beta-P4S5: theory against experiment

### Density
| source | value | notes |
|---|---|---|
| lab | 2.26 g/cm³ | β, single crystal, X-ray density, X-ray diffraction |
| r2SCAN+D4 | 2.26 g/cm³ | calculated |
| r2SCAN+rVV10 | 2.28 g/cm³ | calculated |
| r2SCAN meta-GGA | 2.1 g/cm³ | calculated |
| r2SCAN+D3(BJ) | 2.305 g/cm³ | calculated |

### Volume
| source | value | notes |
|---|---|---|
| lab | 23.20 Å³/atom | diffraction |
| PET-OMat-S+D3(BJ) (machine-learned potential) | 22.05 Å³/atom | calculated |
| rev-vdW-DF2 | 22.49 Å³/atom | calculated |
| r2SCAN meta-GGA | 25 Å³/atom | calculated |
| PET-OMAD-S+D3(BJ) (machine-learned potential) | 19.64 Å³/atom | calculated |
| r2SCAN+D4 | 23.21 Å³/atom | calculated |
| r2SCAN+rVV10 | 22.97 Å³/atom | calculated |
| r2SCAN+D3(BJ) | 22.75 Å³/atom | calculated |